Calculated properties

With r²SCAN, we obtain for Cs2TlCl5 (I4mm) (remark: without LO-TO splitting) a top optical phonon of 281 cm⁻¹.

Calculations on Cs4 Ge1 S6 Si1 (Cm) (at 2 GPa) with PET-MAD-S 1.6+D3(BJ) (machine-learned potential) (remark: without LO-TO splitting) yield a top optical phonon of 587 cm⁻¹.

With AM05, we obtain for Cu1 F1 Se1 Sr1 (P4/nmm) (remark: without LO-TO splitting) a top optical phonon of 297 cm⁻¹.

With r²SCAN, we obtain for Ge1 O7 Si1 Sn1 Ti1 (P1) (on the lattice of SnHfSiGeO7) (remark: without LO-TO splitting) a top optical phonon of 897 cm⁻¹.

Calculations on Al1 As4 Ga2 In1 (Pmm2) (+2.4% biaxial strain in the (100) plane, other dimensions held) with PBEsol (remark: without LO-TO splitting) yield a top optical phonon of 347 cm⁻¹.

With HSE06, we obtain for Ca1 Ge1 N1 (P4/nmm) (remark: without LO-TO splitting) a top optical phonon of 763 cm⁻¹.

With r²SCAN, we obtain for AgLuZn (P-62m) (remark: without LO-TO splitting) a top optical phonon of 178 cm⁻¹.

With PBEsol, we obtain for Nb2 O12 Sc5 (C2/m) (-1.5% biaxial strain in the (100) plane, other dimensions held) (remark: without LO-TO splitting) a top optical phonon of 806 cm⁻¹.

Calculations on O3 S3 Sc4 (C2) with PBEsol (remark: without LO-TO splitting) yield a top optical phonon of 589 cm⁻¹.

Calculations on Cd1 Pb2 S3 (Immm) (+4.5% biaxial strain in the (001) plane, other dimensions held) with r²SCAN (remark: without LO-TO splitting) yield a top optical phonon of 213 cm⁻¹.

With r2SCAN+rVV10, we obtain for Mo1 Se2 Te2 Ti1 (P-6m2) (remark: without LO-TO splitting) a top optical phonon of 330 cm⁻¹.

Calculations on Ga2 Nb1 Ta2 (P4/mbm) (on the lattice of Ta2NbSi2) with PBEsol (remark: without LO-TO splitting) yield a top optical phonon of 333 cm⁻¹.

Calculations on Ba1 O8 Ti1 V2 (P-3m1) with PET-OMat-S (machine-learned potential) (remark: without LO-TO splitting) yield a top optical phonon of 943 cm⁻¹.

With r2SCAN+D3(BJ), we obtain for 1T-HfS2 (P-3m1) (+1.5% biaxial strain in the (0001) plane, other dimensions held) (remark: without LO-TO splitting) a top optical phonon of 329 cm⁻¹. In the lab, unstrained HfS2 (P-3m1) shows a highest zone-centre phonon of 338 cm⁻¹ (Raman at room temperature).

With PET-MAD-S 1.6 (machine-learned potential), we obtain for InGa2AsP2 (I-4m2) (remark: without LO-TO splitting) a top optical phonon of 344 cm⁻¹.

With PET-OMAD-S (machine-learned potential), we obtain for Al2 Ga1 N4 Sc1 (Cmmm) (+1.5% uniaxial strain along [100], other dimensions held) (remark: without LO-TO splitting) a top optical phonon of 721 cm⁻¹.

Calculations on Sc2 Se1 Sn1 (R-3m) with PBEsol (remark: without LO-TO splitting) yield a top optical phonon of 289 cm⁻¹.

Calculations on Hf1 Mg1 Pt1 Zn1 (F-43m) (+0.75% biaxial strain in the (001) plane) with HSE12s (remark: without LO-TO splitting) yield a top optical phonon of 273 cm⁻¹.

With CHGNet 0.3.0+D3(BJ) (machine-learned potential), we obtain for ordered In0.25Al0.75Se (P6_3mc) (at 4.5 GPa) (remark: without LO-TO splitting) a top optical phonon of 374 cm⁻¹.

With PBEsol, we obtain for Sc2Co3Ir (R-3m) (remark: without LO-TO splitting) a top optical phonon of 318 cm⁻¹.

Calculations on Ba1 H1 Mg1 Sb1 (P3m1) with PET-OMat-S (machine-learned potential) (remark: without LO-TO splitting) yield a top optical phonon of 986 cm⁻¹.

With r2SCAN+D3(BJ), we obtain for β-GaS (P6_3/mmc) (+0.75% uniaxial strain along [0001]) (remark: without LO-TO splitting) a top optical phonon of 369 cm⁻¹. As measured, unstrained GaS (hexagonal layered, P63/mmc) has a highest zone-centre phonon of 360 cm⁻¹ (300 K, Raman spectroscopy).

Calculations on 8H-ZnS with HSE06 (remark: without LO-TO splitting) yield a top optical phonon of 343 cm⁻¹. Experimentally, ZnS (F-43m) has a highest zone-centre phonon of 277 cm⁻¹ (Raman scattering at room temperature).

Calculations on B4 Hf1 Y1 (Pmmm) with LDA (remark: without LO-TO splitting) yield a top optical phonon of 820 cm⁻¹.

Calculations on wurtzite MgTe (P6_3mc) with PBEsol (remark: without LO-TO splitting) yield a top optical phonon of 261 cm⁻¹.

Calculations on As3 Ga6 P1 Sb2 (P3m1) with PBEsol (remark: without LO-TO splitting) yield a top optical phonon of 342 cm⁻¹.

With r²SCAN, we obtain for Ta4Cr3 (P6/mmm) (+2.4% uniaxial strain along [0001]) (remark: without LO-TO splitting) a top optical phonon of 307 cm⁻¹.

Calculations on ordered Sn0.5Ge0.2Si0.3 (R3m) with PET-OMAD-S (machine-learned potential) (remark: without LO-TO splitting) yield a top optical phonon of 375 cm⁻¹.

With HISS, we obtain for ordered AlSb0.25As0.75 (P2_1) (remark: without LO-TO splitting) a top optical phonon of 368 cm⁻¹.

Calculations on SrSnS2 (R-3m) (on the lattice of SrPbS2) with PET-OMat-S (machine-learned potential) (remark: without LO-TO splitting) yield a top optical phonon of 222 cm⁻¹.

Calculations on Ac1 O6 Sc1 Te1 (P312) (+1% uniaxial strain along [0001]) with r²SCAN (remark: without LO-TO splitting) yield a top optical phonon of 696 cm⁻¹.

With PET-OMAD-S (machine-learned potential), we obtain for Ge4 Si3 Sn5 (P3m1) (remark: without LO-TO splitting) a top optical phonon of 357 cm⁻¹.